KNbO3 (space group Pm-3m), +2% biaxial strain in the (001) plane by HSE06 => calculated band gap 2.60 eV
cubic BaSnO3 (space group Pm-3m) by HSE06@PBE => calculated band gap 2.50 eV [observed: band gap = 3.1 eV (perovskite)]
α-GeSe by HSE06@PBE => calculated band gap 1.11 eV [observed: band gap = 1.13 eV (single crystal, room-temperature absorption)]
BiCdLi (space group F4̄3m), using the LiMgBi cell parameters by HSE06 => calculated band gap 0.00 eV
LaKNBr (space group R3m), biaxial ε∥ = +1.6%, (112̄0) plane by HSE06 => calculated band gap 3.04 eV
Ga (space group Im3̄m) by PBEsol => calculated band gap 0.00 eV [observed: Ga (Cmce): band gap = 0 eV (a metal, no gap)]
TaMoSe4, sheet, -3% uniaxial strain in its plane, at right angles to a shortest lattice vector by rev-vdW-DF2 => calculated band gap 0.00 eV
Sr2PtTeO6 (space group I4/m), at 6 GPa by PBE (remark: doubtful: the gap is so narrow that the bands may be crossed or inverted) => calculated band gap 0.05 eV